Q: What does DFT-HSE06 give for Rb3LaBr6 (C2/m) (fixed Rb3LaCl6 cell)?
A: The theoretical band gap is 5.7 eV.

Q: What does DSH give for CdI2-type NiO2 (-0.75% [1-100] uniaxial strain)?
A: The theoretical smallest direct gap is 2.834 eV.

Q: What does DFT-HSE06 give for ordered In0.875Al0.125As (F-43m)?
A: The energy of formation is -0.4 eV/atom.

Q: What does DFT-HSE06 give for BaCaZn (P4/nmm)?
A: The energy of formation is -0.1 eV/atom.

Task: estimate the PET-OMat-S (machine-learned potential) result for Hf2MoAl3 (R-3m).
Answer: elastic constant C44 88.31 GPa, Poisson's ratio (Hill average) 0.262, longitudinal speed of sound in a polycrystal 5.205 km/s, transverse speed of sound in a polycrystal 2.958 km/s and elastic Debye temperature 376.4 K

Task: estimate the PBEsol+SOC result for HfTe (Pnma).
Answer: density of states within about 0.2 eV of the Fermi level 0.358 states/eV per atom

Task: estimate the optB88-vdW result for Mg2HfO4 (C2/m) ((100) plane strained biaxially by -2.25%, remaining dimensions unchanged).
Answer: energy relative to the unstrained cell 13.31 meV/atom and mean in-plane stress, positive in tension -8.123 GPa

Task: estimate the LAK result for TiSi2C3 (P3m1) (remark: doubtful).
Answer: hole mass (harmonic mean over directions) 0.814 m_e

Q: What does HSE06+BSE give for ordered Ba0.5Sr0.25Ca0.25O (P2/m)?
A: The refractive index at 589 nm with excitons is 2.096.

Task: estimate the DFT-PBEsol result for defect chalcopyrite CdGa2Se4 (I-4) (on the lattice of MnGa2Se4).
Answer: mean distance to the nearest neighbour 2.435 Å and mean distance from the Cd site to its 4 nearest neighbours 2.603 Å

Task: estimate the DFT-r2SCAN result for ordered Mg0.25Hg0.75S0.75Te0.25 (Pmn21).
Answer: volume 27 Å³/atom

Task: estimate the DFT-r2SCAN result for HgSn2Se2Te (P3m1).
Answer: density of states within about 0.2 eV of the Fermi level 0.288 states/eV per atom

Q: What does DFT-r2SCAN give for Lu2Ge2O7 (C2/m)?
A: The volume is 14 Å³/atom.
As measured, Lu2Ge2O7 (P41212) has a volume of 12.57 Å³/atom (diffraction).

Q: What does DD-r2SCANH give for gamma-TaNO ((100) plane strained biaxially by +2.4%, remaining dimensions unchanged)?
A: The theoretical smallest direct gap is 3.620 eV.
Experiment gives unstrained TaNO (C2/m) a smallest direct gap of 2.59 eV (powder, optical).

Task: estimate the PET-OMat-S (machine-learned potential) result for Ta10AgAu (C2/m).
Answer: volume 18 Å³/atom

Q: What does DFT (LDA) give for Pd3CuIn2 (P4/mmm)?
A: The density of states within about 0.2 eV of the Fermi level is 0.378 states/eV per atom.